Within GGA-PBEsol, orthorhombic FeRuO₃ (Amm2, no. 38) (remark: not the ground state) is found to have a magnetic moment of 0.7 μB/atom. Cd2VO4 (C2/m) was studied in HSE, where its magnetic moment equals 0.1 μB/atom. Cs2NiF5 (P4/mmm) (-3.6% uniaxial strain along [001]) was studied in rMS-RPBEl, where its magnetic moment equals 0.0 μB/atom. cubic Ga₂FeMn (Fm3̄m, no. 225) (keeping the MnFeAl₂ lattice) was studied in WC, where its magnetic moment equals 0.7 μB/atom. rhombohedral AgNi₄ (R3̄m, no. 166) (keeping the Pd₄Ag lattice) was studied in GGA-PBEsol, where its magnetic moment equals 0.5 μB/atom. tetragonal In₃Ti₂La (P4/mmm, no. 123) was studied in PBEsol+SOC, where its magnetic moment equals 0.2 μB/atom. Within GGA-PBEsol, tetragonal VCu₂MgTe₄ (I4̄2m, no. 121) is found to have a magnetic moment of 0.1 μB/atom. Within r²SCAN, monoclinic ZnMnP₂O₇ (C2, no. 5) is found to have a magnetic moment of 0.5 μB/atom. triclinic iron tetranitride (FeN₄) (P1̄, no. 2) (-3% (001) biaxial strain) was studied in mBEEF, where its magnetic moment equals 0.0 μB/atom. Within LDA, orthorhombic Ni₂Fe₃Ta (Fmm2, no. 42) is found to have a magnetic moment of 1.2 μB/atom. cubic Cr₄MnCaSe₈ (F4̄3m, no. 216) was studied in B3PW91, where its magnetic moment equals 1.2 μB/atom. Within LAK, Heusler Co₂MnGe is found to have a magnetic moment of 1.3 μB/atom. In the lab, it shows a saturation moment per atom of 1.278 μB (saturation magnetisation).